DFT results

We ran rVV10 on CrBN2 [P-6m2] (remark: without LO-TO splitting) and found that its highest-frequency Γ mode without LO–TO splitting is 1040 cm⁻¹. When PbTiBa₂O₆ [Fm3̄m, no. 225] is calculated with LDA (remark: without LO-TO splitting), the highest-frequency Γ mode without LO–TO splitting is 757 cm⁻¹. Measurements on unstrained TiO2 (rutile, P42/mnm) find a highest zone-centre phonon of 826 cm⁻¹ (Raman). We ran vdW-DF-C09 on TiO2-II [Pbcn] (+0.5% uniaxial strain along [001]) (remark: without LO-TO splitting) and found that its highest-frequency Γ mode without LO–TO splitting is 814 cm⁻¹. We ran MACE-MPA-0+D3(BJ) (machine-learned potential) on Sn₅S₈Se₂ [P3m1, no. 156] (remark: without LO-TO splitting) and found that its highest-frequency Γ mode without LO–TO splitting is 347 cm⁻¹. We ran PET-OMat-S (machine-learned potential) on Hg₈SeS₄Te₃ [Cmm2, no. 35] (remark: without LO-TO splitting) and found that its highest-frequency Γ mode without LO–TO splitting is 226 cm⁻¹. When Al₂CuIr [P4/mmm, no. 123] (under 8 GPa pressure) is calculated with PBEsol (remark: without LO-TO splitting), the highest-frequency Γ mode without LO–TO splitting is 427 cm⁻¹. When a sheet of ScSbSeTe2 is calculated with LDA (remark: without LO-TO splitting), the highest-frequency Γ mode without LO–TO splitting is 258 cm⁻¹. We ran PBE on CdZnO2 [P3m1] (+3% biaxial strain in the (0001) plane) (remark: without LO-TO splitting) and found that its highest-frequency Γ mode without LO–TO splitting is 484 cm⁻¹.